With MEAM (force field), we obtain for Fe2CoNi3 in Cmmm a volume per atom of 11.4 Å^3/atom.
In the lab, RbNdO2 (R-3m) shows a volume of 18.70 Å³/atom (diffraction). Calculations on RbNdO2 in R-3m with DFT-r2SCAN yield a volume per atom of 18.6 Å^3/atom.
Calculations on CaCdPb in P-62m with PET-OMat-S (machine-learned potential) yield a volume per atom of 28.9 Å^3/atom.
Calculations on AuBi2F12 in P-1 with rVV10 yield a volume per atom of 14.5 Å^3/atom.
With DFT-PBEsol, we obtain for NaAgC2 in P4/mmm a volume per atom of 18.0 Å^3/atom.
When KTaO3 (Pm-3m) is measured, the volume is 12.69 Å³/atom (298 K, diffraction). Calculations on KTaO3 in Pm-3m with vdW-DF-cx yield a volume per atom of 12.8 Å^3/atom.
With DFT-r2SCAN, we obtain for Nb8Mn in I4/mmm a volume per atom of 17.2 Å^3/atom.
With DFT-HSE06, we obtain for HfTi3Ge2 in Fmm2 a volume per atom of 16.9 Å^3/atom.